Task: estimate the GGA-PBEsol result for the cesium thulium zinc telluride CsTmZnTe3 [Cmcm].
Answer: average volume per atom 34.4 Å³/atom
Experiment gives CsTmZnTe3 (Cmcm) a volume of 34.86 Å³/atom (153 K, diffraction).

Q: What does GGA-PBE give for BaV2O6·H2O [P212121]?
A: The average volume per atom is 14.5 Å³/atom.

Q: What does HSE06+D3 give for barium gadolinium niobate double perovskite [I4/m]?
A: The average volume per atom is 14.9 Å³/atom.
When it is measured, the volume is 15.33 Å³/atom (diffraction).

Task: estimate the GGA-PBE result for intermetallic CeRhIn5 [P4/mmm].
Answer: average volume per atom 24.0 Å³/atom